Simulation summary

| formula | symmetry | case | functional | result | measured |
|---|---|---|---|---|---|
| indium monoiodide | Fm-3m | - | r2SCAN+rVV10 | magnetization M 0.00 μB/atom | - |
| Hf8Ti3Ta5Al12 | P6mm | - | r2SCAN | K0 140 GPa | - |
| KCu4S3 | P4/mmm | - | PBEsol | electron-phonon resistivity at room temperature along the direction of highest conductivity 46.73 μΩ cm; electrical resistivity anisotropy ratio (max/min) 5.64; ρph(77 K) from Ziman's resistivity formula 11.75 μΩ cm; relative temperature coefficient of the electron-phonon resistivity, d(ln ρ)/dT, at room temperature 0.357 % per K; Drude transport lifetime τtr at room temperature 14.8 fs; Drude plasma frequency ωp from PBEsol 2.27 eV | - |
| CaDy3Ni6P6O2 | P4mm | - | r2SCAN | formation energy -1.51 eV per atom | - |
| Li2MgSc4Si8O24 | C2/m | - | PBEsol | magnetization M 0.00 μB/atom | - |
| K4NbO4 | P-421c | - | r2SCAN | G-modulus 7 GPa; Young's modulus E 18 GPa | - |
| Au3NbTe4 | P2 | - | r2SCAN+rVV10 | ρ_calc 8.07 g/cm³; energy above the convex hull of competing phases 173 meV atom⁻¹; crystal binding energy relative to isolated atoms 3.60 eV per atom; density of states at the Fermi level 0.18 per eV per atom | - |
| LaBi2 | C2/m | - | linear response in PBEsol | electron-phonon coupling parameter λel-ph 0.39 | - |
| Cs2SiICl3 | Pnma | - | r2SCAN+rVV10 | magnetization M 0.00 μB/atom | - |
| SnTa2O6 | P-31m | - | r2SCAN+rVV10 | ρ_calc 7.66 g/cm³; energy above the convex hull of competing phases 104 meV atom⁻¹; crystal binding energy relative to isolated atoms 6.78 eV per atom | - |
| HoNb3O6 | Cm | nonmagnetic calculation | r2SCAN | ρ_calc 7.02 g/cm³ | - |
| Ca4O3 | R-3m | - | r2SCAN | T_vis (daylight, 10 nm thick film) 87 %; −ε′/ε″ (633 nm) 0.00; power reflection coefficient at 633 nm 15 %; reflectance difference between polarizations at 633 nm 2 points | - |
| ScHfZrN3 | P3m1 | - | r2SCAN | ρ_calc 8.46 g/cm³; energy above the convex hull of competing phases 22 meV atom⁻¹; crystal binding energy relative to isolated atoms 7.12 eV per atom; density of states at the Fermi level 0.25 per eV per atom | - |
| TlSe-type thallium indium sulfide | - | - | HSE06 | computed minimum direct energy gap 1.49 eV | TlInS2 (monoclinic layered, C2/c): smallest direct gap 2.28 eV (300 K, optical measurements) |
| NiPdP4 | P2/m | - | PBEsol | formation energy -0.46 eV per atom | - |
| lithium niobite | R3m | - | r2SCAN | formation energy -2.58 eV per atom | - |
| LaScP2O2N4 | C2/c | temperature: 300 | Boltzmann equation in r2SCAN | r2SCAN direction-averaged lattice thermal conductivity κL at room temperature 9.3 W m-1 K-1; lowest directional κL at room temperature (r2SCAN, phonon BTE) 5.85 W m-1 K-1; max-to-min anisotropy ratio of the phonon thermal conductivity at room temperature from r²SCAN BTE calculations 2.14; mean relative phonon linewidth at room temperature (BTE, r2SCAN) 1.07 %; off-diagonal share of the lattice thermal conductivity at room temperature from r2SCAN Boltzmann transport 3.92 % | - |
| osmium diphosphide | Cmce | - | rev-vdW-DF2 | average volume per atom 14.5 Å³ per atom | OsP2 (Pnnm): volume 14.45 Å³/atom (120 K, diffraction) |
| Ti3TaRe4 | Im-3m | - | Meep, on r2SCAN | wire grid polarizer contrast ratio at 365 nm 56.1 dB; optical transmission through the wire-grid polarizer (WGP) at 365 nm 57 % | - |
| CaNi2As2 | I4/mmm | - | PBEsol | computed band gap 0.00 eV | band gap 0 eV (a metal, no gap) |
| tetraphosphorus triselenide | Pnma | - | HSE06 | computed band gap 2.81 eV | - |
| W2CuGaAl4 | P2221 | - | r2SCAN | computed band gap 0.00 eV | - |
| Co2Al2Si | P-3m1 | (01-11) surface, no spin | r2SCAN | E_surf 1.99 J m-2 | - |
| YBi5Ti3MoO18 | P1 | - | r2SCAN | magnetization M 0.00 μB/atom | - |